- orthorhombic Ti2Nb4HgSn (Pmmm, no. 47): DFT-r2SCAN cell volume per atom 18 Å³/atom
- tetragonal BaRh4O8 (I4/m, no. 87): DFT-PBE cell volume per atom 12 Å³/atom
- tetragonal YbHgF4 (I4_1/amd, no. 141): DFT-PBE cell volume per atom 15 Å³/atom
- tetragonal Ca5Ag3 (I4/mcm, no. 140): DFT-r2SCAN cell volume per atom 30 Å³/atom [experiment: volume = 30.32 Å³/atom (diffraction)]
- ScRe2 (P63/mmc): DFT-PBE cell volume per atom 17 Å³/atom [experiment: volume = 17.23 Å³/atom (diffraction)]
- tetragonal RbTlTe2 (I-4m2, no. 119): DFT-r2SCAN cell volume per atom 40 Å³/atom
- rhombohedral ordered Sr0.5Ca0.5FeO3 (R32, no. 155): DFT-r2SCAN cell volume per atom 11 Å³/atom
- tetragonal CsTl4AlS4 (I-4, no. 82): r2SCAN+rVV10 cell volume per atom 30 Å³/atom
- tetragonal lanthanum dititanate (I4/mmm, no. 139): r2SCAN+U cell volume per atom 14 Å³/atom [experiment: La2Ti2O7 (P21): volume = 12.65 Å³/atom (diffraction)]
- hexagonal Mo(OH)3 (P-6, no. 174): r2SCAN+rVV10 cell volume per atom 10 Å³/atom
- hexagonal Cs6Pd2Pt (P-6, no. 174): DFT-PBE cell volume per atom 45 Å³/atom
- CsPt3In4 (P4/mmm), no spin: DFT-r2SCAN cell volume per atom 26 Å³/atom